| Compound | Space group | Case | Functional | Remark | Result | expt. |
|---|---|---|---|---|---|---|
| LaYCuZn | F-43m | - | HSE06 | - | calculated band gap 0.00 eV | - |
| Ta-Nb-Co-Ga compound Ta2NbCo6Ga3 | No. 71 | - | r²SCAN | - | net magnetic moment μ 0.50 μ_B/atom | - |
| Cs3Rb5S4 (cesium rubidium sulfide) | No. 6 | - | r²SCAN | - | volume per atom 37.7 Å3/atom | - |
| BaW2O6 | C2/m | - | PBEsol | - | calculated minimum direct energy gap 1.305 eV | - |
| Bi4Se3STe2 | No. 6 | - | r2SCAN+D3(BJ) | - | mean interatomic distance between selenium and its 3 nearest neighbouring atoms 2.865 Å; mean interatomic distance between sulfur and its 3 nearest neighbouring atoms 2.755 Å | - |
| Sn4GeS4Se6 | No. 156 | - | evGW0@r2SCAN | - | calculated minimum direct energy gap 1.284 eV | - |
| Ga2AlN3 (gallium aluminum nitride) | No. 44 | (001)-plane biaxial strain: -1% | r²SCAN | - | calculated band gap 2.97 eV | Ga2AlN3 (alloy, P63mc): band gap = 4.09 eV (film, photoluminescence peak) |
| GeSi2C2Sn | P3m1 | - | r²SCAN | - | lowest Γ-point phonon frequency excluding acoustic modes (imaginary reported as negative) 98.03 cm-1 | - |
| W-Ni-In compound WNi3In2 | No. 123 | - | PET-OMat-S (machine-learned potential) | - | volume per atom 14.7 Å3/atom | - |
| V-Al compound VAl | No. 63 | - | HSEsol | - | calculated band gap 0.00 eV | - |
| TaSnSi2CGe3 | Cm | - | PET-MAD-S 1.6 (machine-learned potential) | - | formation energy per atom 0.38 eV/atom | - |
| In2Ga2P3Sb | No. 35 | - | HSE06 | - | direction-averaged hole mass mh (harmonic mean) 0.153 m_0 | - |
| EuAgSF | No. 129 | - | BEEF-vdW | - | net magnetic moment μ 1.74 μ_B/atom | - |
| InGaZnO4 (indium gallium zinc oxide) | No. 160 | (10-10)-plane biaxial strain: -0.5% | r²SCAN | - | cell parameter along the c axis 25.68 Å; density 6.381 g/cm^3; average nearest-neighbor distance 1.981 Å; min. In–1NN distance 2.185 Å; longest In bond length in the first coordination shell 2.201 Å; out-of-plane strain ε⊥ for the (10-10) orientation 0.540 % | InGaZnO4 (R-3m): density = 6.1 g/cm³ (single crystal, epitaxial film, X-ray reflectivity) |
| Ti-Ru-Ga compound TiRuGa | No. 74 | - | PBEsol | - | K0 181 GPa | - |
| W-Pt-Pd compound W2PtPd3 | No. 25 | - | MGGAC | - | electronic density of states near the Fermi level (within about 0.2 eV) 0.529 states/eV per atom | - |
| Rh-Ga compound Rh7Ga | No. 225 | uniaxial strain ∥ [001]: +2.4%, transverse dimensions constant | PBEsol | without LO-TO splitting | top zone-centre optical mode 255 cm-1 | - |
| Zr2Si3C5 | I-4m2 | - | MACE-MPA-0 (machine-learned potential) | - | K0 176 GPa | - |
| AlInGa2N2As2 | No. 6 | (001)-plane biaxial strain: +4.5% | PET-OMat-S (machine-learned potential) | without LO-TO splitting | top zone-centre optical mode 497 cm-1 | - |
| ScInSSe | No. 160 | - | HSE06 | - | calculated band gap 0.49 eV | - |
| As2OSe2 | C2/m | - | HSE06+D3(BJ) | doubtful | direction-averaged hole mass mh (harmonic mean) 0.548 m_0 | - |
| Hf3Si3N8 | No. 166 | - | MACE-MPA-0 (machine-learned potential) | - | volume per atom 10.9 Å3/atom | - |
| Ti-Ag-Al compound TiAgAl2 | No. 187 | - | WC | - | formation energy per atom -0.24 eV/atom | - |
| Ag2O3 (silver oxide) | No. 43 | - | MACE-MPA-0 (machine-learned potential) | - | lowest Γ-point phonon frequency excluding acoustic modes (imaginary reported as negative) 78.03 cm-1 | - |
| Ag3In2GaO6 (silver indium gallium oxide) | No. 12 | - | r²SCAN | - | density 7.199 g/cm^3; average nearest-neighbor distance 2.060 Å; unit cell dimension a 5.521 Å; lattice parameter b 9.571 Å; cell parameter along the c axis 6.544 Å; conventional-cell β 106.4 degrees | - |
| Zr3PtSe8 (zirconium platinum selenide) | No. 164 | - | rVV10 | - | volume per atom 25.0 Å3/atom | - |
| Lu4PAsBiSb | No. 10 | - | r2SCAN+SOC | doubtful: it includes the strain energy of another functional's geometry | formation energy per atom -1.37 eV/atom | - |
| InGa6P7 (indium gallium phosphide) | No. 160 | (0001)-plane biaxial strain: -1% | DSH+SOC | - | calculated minimum direct energy gap 2.210 eV | - |
| CaMn2As2 (calcium manganese arsenide) | No. 164 | - | LDA | not the ground state | calculated band gap 0.00 eV | - |
| NaRhSe2 (sodium rhodium selenide) | No. 166 | - | PBEsol | - | elastic Debye temperature θD 267.5 K | - |
| Ag2HgSnS3Se | No. 8 | - | BEEF-vdW | without LO-TO splitting | top zone-centre optical mode 302 cm-1 | - |
| NaLaTi2O6 | C2/m | - | LDA | - | calculated band gap 3.50 eV | - |